{"compound": "Ba₂Ir₂CoRhB₄", "space_group": "C222, No. 21", "method": "DFT (PBEsol)", "remark": "doubtful: it relaxed to a cell whose proportions differ from the given one's by over 8%", "density of states within about 0.4 eV of the Fermi level [states/eV per atom]": 0.320, "shear modulus (Hill average) [GPa]": 60.67, "Young's modulus (Hill average) [GPa]": 152.8, "highest zone-centre vibration of the computed cell [cm⁻¹]": 729.8, "energy of mixing from BaIrRhB2 and BaIrCoB2 in the I-4m2 structure [meV/atom]": 4.464, "Poisson's ratio (Hill average)": 0.259}
{"compound": "In₃Ga₂AlP₂As₄", "space_group": "P1, No. 1", "method": "HSE06 hybrid DFT", "highest zone-centre vibration of the computed cell [cm⁻¹]": 394.6, "energy of mixing from Ga5AlP2As4 and In5AlP2As4 in the R3 structure [meV/atom]": 9.060}
{"compound": "LiLuC₂O₆", "space_group": "R-3, No. 148", "system": "+2.4% uniaxial strain along [0001]", "method": "DFT (PBEsol)", "remark": "without LO-TO splitting", "highest zone-center phonon frequency [cm⁻¹]": 1429}
{"compound": "Be₂PN₃", "space_group": "Cmc2₁, No. 36", "system": "at 2.5 GPa", "method": "r2SCAN meta-GGA", "static dielectric constant": 8.6}
{"compound": "SnGe", "space_group": "R-3m, No. 166", "system": "-1% biaxial strain in the (0001) plane", "method": "GFN1-xTB (tight binding)", "energy relative to the unstrained cell [meV/atom]": 1.106, "mean in-plane stress, positive in tension [GPa]": -0.773}
{"compound": "HfTi5Mo2Ga4", "space_group": "C2/m", "method": "r2SCAN meta-GGA", "density of states within about 0.4 eV of the Fermi level [states/eV per atom]": 0.523, "highest zone-centre vibration of the computed cell [cm⁻¹]": 306.2, "energy of mixing from Ti3MoGa2 and Hf3MoGa2 in the Cmmm structure [meV/atom]": 31.90}
{"compound": "LiZnH₃", "space_group": "R-3c, No. 167", "method": "MACE-MPA-0 (machine-learned potential)", "volume [Å³ per atom]": 9.7}
{"compound": "MgGa₂GeN₄", "space_group": "I-42m, No. 121", "system": "-1.5% uniaxial strain along [001]", "method": "BEEF-vdW", "energy relative to the unstrained cell [meV/atom]": 1.067, "uniaxial stress, positive in tension [GPa]": -1.819}
{"compound": "BaSrFe₂O₆", "space_group": "Fm-3m, No. 225", "method": "PET-OMat-S (machine-learned potential)", "bulk modulus [GPa]": 120}
{"compound": "Na2Au2Ba2Te3Se", "space_group": "P1", "method": "r2SCAN meta-GGA", "highest zone-centre vibration of the computed cell [cm⁻¹]": 220.4, "energy of mixing from NaAuBaSe2 and NaAuBaTe2 in the P2/c structure [meV/atom]": 4.136}
{"compound": "Ti₆CN₅", "space_group": "P-31m, No. 162", "method": "DFT (PBEsol)", "formation energy [eV per atom]": -1.64}
{"compound": "NiAs-type SnCu", "measured": "volume 19.33 Å³/atom (diffraction)", "method": "SCAN", "volume [Å³ per atom]": 18.3}